First-principles data

| Compound | Space group | Case | Functional | Remark | Result | measured |
|---|---|---|---|---|---|---|
| HfZr3C4 | Pm-3m | +2% uniaxial strain along [111], other dimensions held | PBEsol | - | computed VBM–CBM gap 0.00 eV | - |
| Pt₃NiAl₄ | R3 | (0001) biaxial strain, ε = -0.5% | PET-OMAD-S (machine-learned potential) | without LO-TO splitting | top zone-centre optical mode 368 cm⁻¹ | - |
| Sr₂AlNbO₆ (strontium aluminum niobate) | P4/mmm | (100) biaxial strain, ε = -2% | rSCAN | - | computed smallest direct gap 1.164 eV | - |
| WMoGeSi3 | Amm2 | +2% uniaxial strain along [100] | PBEsol | doubtful | D(E) averaged from about 0.2 eV below to about 0.2 eV above EF 0.108 states/eV per atom | - |
| monoclinic caustic soda | P2₁/m | (010) in-plane biaxial strain of +2.25%, no out-of-plane cell relaxation | PW91 | doubtful | harmonic mean of the directional hole effective masses 1.393 m0 | - |
| Sn3C2Ge | P3m1 | - | PET-OMat-S (machine-learned potential) | - | compression modulus 74 GPa | - |
| Al₃B₃N₄P₂ | P3m1 | - | optB88-vdW | - | D(E) averaged from about 0.4 eV below to about 0.4 eV above EF 0.144 states/eV per atom | - |
| B2 RuAl | Pm-3m | - | PBE | - | compression modulus 205 GPa | bulk modulus 208 GPa (polycrystal, experimental column of Table 8) |
| half-Heusler LuPdBi | - | - | rev-vdW-DF2 | - | volume per atom 24.5 Å^3/atom | - |
| Ga₇P₂As₅ | R3m | - | PBE | - | computed VBM–CBM gap 0.45 eV | - |
| chalcopyrite silver aluminium telluride | - | (001) biaxial strain, ε = +0.8% | r2SCAN | - | me* 0.13 m0 | - |
| ScInGa₂O₆ | R3 | (0001) biaxial strain, ε = +1.5% | WC | - | computed smallest direct gap 2.453 eV | - |